Computed values

With HSE, we obtain for Pb5SSe3Te (I4mm) an energy of formation of -0.55 eV/atom.
With mBEEF, we obtain for WTiMo2Te8 (Pmm2) (at 2 GPa) a density of states within about 0.4 eV of the Fermi level of 0.401 states/eV per atom.
Calculations on rhombohedral KLuTe2 (No. 166) with PET-OMAD-S+D3(BJ) (machine-learned potential) yield an elastic constant C44 of 27.42 GPa, a Poisson's ratio (Hill average) of 0.283, a longitudinal speed of sound in a polycrystal of 3.104 km/s, a transverse speed of sound in a polycrystal of 1.708 km/s and an elastic Debye temperature of 179.6 K.
Calculations on trigonal Zr3C2 (No. 164) with r²SCAN yield a volume of 15.7 Å³/atom.
Calculations on AgMg2GaO4 (I-42m) with GGA-PBEsol yield a volume of 12.6 Å³/atom.
With rev-vdW-DF2, we obtain for WMoS4 (P-6m2) a volume of 18.0 Å³/atom.
With WC, we obtain for BaPd2P4 (I4/mmm) a density of states within about 0.2 eV of the Fermi level of 0.285 states/eV per atom.
Calculations on AgInGa4Te3SSe4 (Cm) with r²SCAN yield a highest zone-centre vibration of the computed cell of 304.3 cm⁻¹ and an energy of mixing from AgInGa4S4Se4 and AgInGa4Te4Se4 in the P-42m structure of 3.86 meV/atom.
With r²SCAN, we obtain for In2Al2PAs3 (P-4m2) (-1% biaxial strain in the (110) plane) an energy relative to the unstrained cell of 1.615 meV/atom and a mean in-plane stress, positive in tension of -1.052 GPa.
With vdW-DF3-opt2, we obtain for tetragonal K2CdSiO4 (No. 82) a computed band gap of 2.68 eV.
With HISS+SOC, we obtain for triclinic Zn2SnSiSbAs3 (No. 1) a computed smallest direct gap of 1.298 eV and a hole mass (harmonic mean over directions) of 0.152 m_e.
With HSE, we obtain for trigonal TaNb5S6 (No. 162) ((0001)-plane biaxial strain: +3%) a computed band gap of 0.00 eV.
Calculations on orthorhombic Mg2Cd3ZnS6 (No. 21) with GGA-PBEsol yield a bulk modulus of 62 GPa.
With rMS-RPBEl, we obtain for trigonal BaNiZnF6 (No. 149) an energy of formation of -2.56 eV/atom.
Calculations on orthorhombic CaScZn4 (No. 47) ((001) plane strained biaxially by +2%, remaining dimensions unchanged) with GGA-PBEsol (remark: without LO-TO splitting) yield a top optical phonon of 218 cm-1.
Calculations on monoclinic InAl3Sb2As2 (No. 8) ((010)-plane biaxial strain: +1.6%) with PET-MAD-S 1.6+D3(BJ) (machine-learned potential) yield a volume of 27.5 Å³/atom.
With GGA-PBEsol, we obtain for monoclinic AgPbBrCl2 (No. 6) a volume of 32.5 Å³/atom.
Calculations on monoclinic Na3LiZr2Se6 (No. 12) with HSE yield a computed band gap of 2.11 eV.
Calculations on monoclinic PoTe3Se8 (No. 5) with rVV10 yield an energy of formation of -0.02 eV/atom.
Calculations on Ga5N2As3 (R3m) with GGA-PBEsol yield a density of states within about 0.2 eV of the Fermi level of 0.114 states/eV per atom.
Calculations on zinc-blende CdS (No. 216) (-2% uniaxial deformation along [110]) with PBEsol on HSE06 bands+SOC yield an electron mobility at 300 K (mean over directions) of 421.4 cm²/(V s), an electron mobility at 300 K (along the stress) of 410.2 cm²/(V s), an electron mobility at 300 K (across the stress, on average) of 426.9 cm²/(V s), a hole mobility at 300 K (mean over directions) of 44.62 cm²/(V s), a hole mobility at 300 K (along the stress) of 82.64 cm²/(V s) and a hole mobility at 300 K (across the stress, on average) of 25.61 cm²/(V s). As measured, unstrained CdS (sphalerite, F-43m) has an electron mobility of 20 cm²/(V s). As measured, unstrained CdS (wurtzite, P63mc) has a hole mobility of 50 cm²/(V s) (300 K).
Calculations on rhombohedral ZnHfN2 (No. 166) with r²SCAN yield a density of 8.227 g/cm³, a mean distance to the nearest neighbour of 1.906 Å, a lattice constant a of 3.316 Å, a lattice constant c of 17.29 Å and a shortest distance from Zn to another atom of 1.810 Å.
With GGA-PBEsol, we obtain for orthorhombic B3N2P (No. 44) an energy of formation of -0.63 eV/atom.
With r²SCAN, we obtain for fcc Cu (+1% uniaxial deformation along [001]) a volume of 11.4 Å³/atom. When unstrained Cu (Fm-3m) is measured, the volume is 11.58 Å³/atom (diffraction).